| Formula | Space group | Case | expt. | Theory | Remark | Result |
|---|---|---|---|---|---|---|
| PbB2Se4 | I422, #97 | - | - | r2SCAN | - | magnetic moment 0.00 μB/atom |
| AgSi29N40 | Pm, #6 | - | - | r2SCAN | - | largest atomic moment 0.60 μB; magnetisation 0.05 T |
| Ca7Ni12TiO32 | Cm | - | - | r²SCAN+U | the magnetic order is undecided | largest atomic moment 0.96 μB; magnetisation 0.04 T; lead of parallel spins over the best other order 0.0 meV per magnetic atom |
| ordered Cu2CdGe0.125Si0.875Se3S | Cm, #8 | - | - | r²SCANh | - | formation energy -0.56 eV/atom |
| chalcopyrite ZnGeAs2 | I-42d | (110) surface | - | r2SCAN | - | ionization potential 5.18 eV |
| Ruddlesden-Popper Al2La2SrO7 | - | - | - | a search for surface states (r²SCAN) | - | theoretical reach of empty surface states into the gap 0.00 eV; theoretical reach of filled surface states into the gap 0.00 eV; theoretical part of the gap that surface states fill 0.00 eV |
| NbCoBa4O8 | Cmmm, #65 | - | - | r2SCAN | - | bulk modulus 99 GPa |
| LiNO2·H2O | P21/c, #14 | - | volume = 10.53 Å³/atom (diffraction) | r²SCAN+D4 | - | volume 9.9 Å³/atom |
| FeBa3SbO7 | I4mm, #107 | - | - | r²SCAN+U | - | shear modulus 56 GPa; Young's modulus 143 GPa |
| CoCaN | P42/mmc, #131 | - | - | r2SCAN | - | volume 14.9 Å³/atom |
| RuHoGe | Pnma, #62 | - | - | r2SCAN | - | bulk modulus 136 GPa |
| HfTeO5 | C2/c, #15 | - | - | r2SCAN | - | volume 12.5 Å³/atom |
| MgAg2SiSe3S | Pc, #7 | - | - | r2SCAN | - | density 4.59 g/cm³; energy above competing phases 24 meV/atom; cohesive energy 3.50 eV/atom |
| (121)-oriented MoHf5Si4 surface | P4/m, #83 | - | - | r2SCAN | - | adsorption energy of whole H2O in r2SCAN -1.39 eV |
| Mg2TeO5 | C2/c, #15 | - | - | G0W0 from r²SCAN | - | theoretical excess of the least direct gap over the band gap by G0W0, before the exciton 0.14 eV |
| (110)-oriented ordered Mg0.5Hg0.5Se surface | I-42d, #122 | - | - | r²SCAN+rVV10 | - | semilocal ionisation energy 6.07 eV; semilocal electron affinity 4.86 eV |
| Y11Ni4In9 | Cmmm | (110) surface | - | r2SCAN | - | surface energy 1.08 J/m2 |
| NiZr4P | P4/mcc, #124 | - | - | r2SCAN | - | magnetic moment 0.00 μB/atom |
| BiBa2 | I4/mmm, #139 | - | - | PBEsol | - | shear modulus 14 GPa; Young's modulus 36 GPa |
| V5Mn7O16 | P-1, #2 | - | - | r²SCAN+U | the magnetic order is undecided | magnetic moment 0.25 μB/atom |
| HgSHCl | P63mc, #186 | - | - | r²SCAN+rVV10 | - | theoretical band gap 1.48 eV |
| Sr2Te | R-3m, #166 | - | - | vdW-DF3-opt2 | - | volume 43.8 Å³/atom |
| HfBiSrKO6 | F-43m, #216 | - | - | an optimally tuned hybrid (PBE-based, with a spin-orbit correction) | - | theoretical excess of the least direct gap over the band gap, by the optimally tuned hybrid 0.05 eV |
| Co3Al2Si | P-3m1 | (10-10) surface | - | r2SCAN | - | work function 4.60 eV |
| hexagonal ZrO | P-62m | (10-11) surface, slab: large | - | r2SCAN | - | adsorption energy of H by r2SCAN -0.90 eV |
| ordered CdTe0.75S0.25 | P-4m2, #115 | - | - | r²SCAN+rVV10 | - | volume 31.9 Å³/atom |
| Sr3Ga3N5 | P-1 | - | - | r²SCAN, Reuss's bound at 300 K | - | Reuss bulk modulus at 300 K by r2SCAN 97.6 GPa |
| Sr6Cd5 | Immm | (001) surface | - | RPBE | relaxed again to a volume 9% larger than its try's | adsorption energy of H by RPBE -0.44 eV |
| WNb7Li24O28 | P1, #1 | - | - | r2SCAN | - | theoretical band gap 0.54 eV |
| K3I2Br | P-3m1, #164 | - | - | r²SCAN+rVV10 | - | volume 40.2 Å³/atom |
| B2 ZnSc | - | - | formation enthalpy = -83 kJ/mol (298 K, high-temperature direct synthesis calorimetry) | r2SCAN | - | formation energy -0.41 eV/atom |
| Sr6CdHfB6O18 | R-3, #148 | - | - | DD-r²SCANH with spin-orbit coupling | - | theoretical band gap 7.80 eV |